First-principles data

[GGA-PBEsol] In2Al3N3P2 (R3m): mean atomic volume = 15.8 Å3/atom
[GGA-PBEsol] tantalum vanadium germanide TaV2Ge2 (P4/mbm): mean atomic volume = 14.5 Å3/atom
[r²SCAN] Ti2Ru2CoCuAl2 (P-4m2): mean atomic volume = 13.3 Å3/atom
[GGA-PBEsol] Fe-Ni-Zn compound FeNi6Zn (P4/mmm): mean atomic volume = 10.7 Å3/atom
[r²SCAN] orthorhombic Np: mean atomic volume = 18.2 Å3/atom [observed: volume = 19.22 Å³/atom (diffraction)]
[r2SCAN+D3(BJ)] tantalum tungsten molybdenum selenide TaWMo2Se8 (Imm2): mean atomic volume = 20.9 Å3/atom
[rev-vdW-DF2] Ni2SSe2 (R-3m), at 1.5 GPa: mean atomic volume = 15.7 Å3/atom
[PET-MAD-S 1.6+D3(BJ) (machine-learned potential)] demicheleite-(Br) (BiSBr) (Pnma): mean atomic volume = 27.5 Å3/atom [observed: volume = 26.00 Å³/atom (diffraction)]